{"compound": "Mn₂N", "space_group": "Pnnm, No. 58", "lab value": "Mn2N (phase not stated): density 6.572 g/cm³ (X-ray density)", "method": "DFT (r2SCAN)", "unit cell dimension a [Å]": 4.382, "unit-cell edge length b [Å]": 4.923, "c lattice constant [Å]": 2.786, "volumetric mass density [g cm⁻³]": 6.845, "nearest-neighbor distance averaged over all atoms [Å]": 1.956, "smallest first-neighbour distance of nitrogen [Å]": 1.956}
{"compound": "C4H5NO4S", "space_group": "P-1", "system": "+1.5% biaxial strain in the (001) plane", "lab value": "C4H5NO4S (P-1): a = 6.331, b = 7.472, c = 7.715 Å (150 K, X-ray diffraction, on the paper's own axes)", "method": "HSE06+D3", "unit cell dimension a [Å]": 6.486, "unit-cell edge length b [Å]": 7.459, "c lattice constant [Å]": 7.485, "volumetric mass density [g cm⁻³]": 1.767, "nearest-neighbor distance averaged over all atoms [Å]": 1.201, "smallest first-neighbour distance of nitrogen [Å]": 1.045}
{"compound": "ordered HfS₁.₅Te₀.₅", "space_group": "C2/m, No. 12", "system": "-1% strain applied along the [010] axis", "method": "r2SCAN+D3(BJ)", "unit cell dimension a [Å]": 25.32, "unit-cell edge length b [Å]": 3.668, "c lattice constant [Å]": 6.403, "volumetric mass density [g cm⁻³]": 6.624, "nearest-neighbor distance averaged over all atoms [Å]": 2.584, "smallest first-neighbour distance of hafnium [Å]": 2.513}
{"compound": "NiCo₂Ge₂", "space_group": "P4/mbm, No. 127", "system": "under 5 GPa pressure", "method": "DFT (r2SCAN)", "unit cell dimension a [Å]": 6.607, "c lattice constant [Å]": 2.668, "volumetric mass density [g cm⁻³]": 9.178, "nearest-neighbor distance averaged over all atoms [Å]": 2.346}
{"compound": "XeF₂", "space_group": "I4/mmm, No. 139", "system": "-0.75% strain applied along the [001] axis", "lab value": "unstrained XeF2 (I4/mmm): a = 4.315, c = 6.99 Å (diffraction); unstrained XeF2 (tetragonal, I4/mmm): density 4.32 g/cm³ (single crystal, from unit cell, X-ray and neutron diffraction)", "method": "HSE06+D3", "unit cell dimension a [Å]": 4.399, "c lattice constant [Å]": 7.097, "volumetric mass density [g cm⁻³]": 4.094, "nearest-neighbor distance averaged over all atoms [Å]": 1.995, "smallest first-neighbour distance of fluorine [Å]": 1.995, "longest center-to-vertex distance in the F coordination polyhedron [Å]": 1.995}
{"compound": "Ba2LaNbO6", "space_group": "C2/m", "method": "hybrid DFT (HSE06)", "unit cell dimension a [Å]": 10.49, "unit-cell edge length b [Å]": 6.075, "c lattice constant [Å]": 6.142, "volumetric mass density [g cm⁻³]": 6.247, "nearest-neighbor distance averaged over all atoms [Å]": 2.172, "conventional-cell β [°]": 125.1}
{"compound": "Ta5W3", "space_group": "R32", "system": "+2% uniaxial strain along [0001]", "method": "DFT (r2SCAN)", "unit cell dimension a [Å]": 7.314, "c lattice constant [Å]": 9.145, "volumetric mass density [g cm⁻³]": 17.12, "nearest-neighbor distance averaged over all atoms [Å]": 2.675, "smallest first-neighbour distance of tungsten [Å]": 2.604, "longest center-to-vertex distance in the W coordination polyhedron [Å]": 3.228}
{"compound": "YHfFe₂CGe₂", "space_group": "Cm, No. 8", "system": "under 5 GPa pressure", "method": "DFT (r2SCAN)", "unit cell dimension a [Å]": 10.28, "unit-cell edge length b [Å]": 3.786, "c lattice constant [Å]": 6.532, "volumetric mass density [g cm⁻³]": 8.836, "nearest-neighbor distance averaged over all atoms [Å]": 2.113, "smallest first-neighbour distance of yttrium [Å]": 2.551}